Calculated properties

With MACE-MPA-0 (machine-learned potential), we obtain for Hf3 Nb2 (P3m1) a lowest optical phonon at the zone centre (negative if imaginary) of -102.1 cm⁻¹. Calculations on 27R-SiC ((0001)-plane biaxial strain: +3%) with DFT-HSE06 yield a calculated smallest direct gap of 4.113 eV. Experiment gives unstrained SiC (cubic, F-43m) a smallest direct gap of 6.0 eV (300 K). Calculations on Ca1 Eu1 O6 Ti2 (P4/mmm) with MACE-MPA-0 (machine-learned potential) yield a volume of 12.0 Å³/atom. Calculations on Ba4FeNiO8 (Pc) with DFT-PBE yield a net moment of 0.43 μB/atom. Calculations on TiPb2TaO6 (Fm-3m) with SevenNet-0 (machine-learned potential) yield a longitudinal speed of sound in a polycrystal of 5.408 km/s, a transverse speed of sound in a polycrystal of 2.796 km/s and an elastic Debye temperature of 394.5 K. Calculations on Ga7P4As2Sb (R3m) (+1.5% uniaxial strain along [0001], other dimensions held) with DFT-PBE yield a mean distance to the nearest neighbour of 2.438 Å, a shortest distance from Sb to its first shell of neighbours of 2.581 Å and a longest distance from Sb to its first shell of neighbours of 2.710 Å. With DFT-PBE, we obtain for a 2D form of Hf2 S1 Se4 Te3 Zr2 (uniaxial ε = +2% along the shortest lattice translation) (remark: doubtful: the gap is so narrow that the bands may be crossed or inverted) a calculated smallest direct gap of 0.096 eV. With DFT-PBEsol, we obtain for half-Heusler VNiAs (F-43m) (remark: without LO-TO splitting) a top optical phonon of 253 cm-1. Calculations on Hf1 O8 Ti2 Zr1 (Cmm2) (under uniaxial strain of +0.5% in the [100] direction) with DFT-r2SCAN yield a lattice constant a of 6.707 Å, a lattice constant b of 6.690 Å, a lattice constant c of 6.193 Å, a density of 5.897 g/cm³, a mean distance to the nearest neighbour of 1.976 Å and a shortest distance from Zr to its first shell of neighbours of 2.080 Å. Calculations on Pt (Fm-3m) with DFT (LDA) yield a density of states within about 0.2 eV of the Fermi level of 1.710 states/eV per atom, a mean Fermi velocity of 4.515 10⁵ m/s, a shear modulus (Hill average) of 72.55 GPa, a Young's modulus (Hill average) of 202.0 GPa, an elastic constant C11 of 388.3 GPa and an elastic constant C12 of 274.4 GPa. In experiments on Pt (Fm-3m), the shear modulus is 61 GPa (fcc), the Young's modulus is 172 GPa (293 K), the C11 is 348.7 GPa (single crystal, 300 K, inelastic X-ray scattering) and the C12 is 251 GPa (cubic, single crystal, 298 K). With PBE+D3(BJ), we obtain for NbSe2Br2 (C2/m) (+3.6% biaxial strain in the (001) plane, other dimensions held) a lowest optical phonon at the zone centre (negative if imaginary) of 48.97 cm⁻¹. Calculations on Br1 O2 V1 (P4/mmm) with MACE-MPA-0 (machine-learned potential) yield a volume of 18.0 Å³/atom.